{"formula": "tetragonal Sc3Ge2N3O4", "sg": "I-4m2", "xc": "r2SCAN", "volume [Å3/atom]": 10.6}
{"formula": "c-BN", "case": "+3% equibiaxial strain in (111), other strain components zero", "experimental value": "unstrained BN (F-43m): refractive index 2.1 (300 K, infrared); unstrained BN (hexagonal layered (hBN), P63/mmc): size of the birefringence 0.9 (single crystal, at 250 nm, optically negative, imaging spectroscopic ellipsometry); unstrained BN (zincblende, F-43m): electronic permittivity 4.46 (300 K)", "xc": "PBE", "min. optical phonon freq. at Γ (imag. as negative) [cm⁻¹]": 925.9, "relative permittivity ε_r (electronic contribution, averaged over directions)": 4.691, "mean long-wavelength refractive index": 2.166, "birefringence n_∥ − n_⊥ relative to the optic axis": -0.046}
{"formula": "WCrO6", "case": "atomically thin sheet, under an in-plane biaxial strain of +3%", "xc": "PBE", "avg. NN distance r_NN [Å]": 1.731, "geometric thickness (center to center of the outermost atoms) [Å]": 5.977, "shortest Cr–neighbor distance in the first coordination shell [Å]": 1.576, "largest Cr–ligand distance in the first coordination shell [Å]": 1.594}
{"formula": "tetragonal Sr2GaTaO6", "sg": "I4/m", "xc": "PBEsol", "remark": "without LO-TO splitting", "highest Γ-point phonon frequency [cm⁻¹]": 836}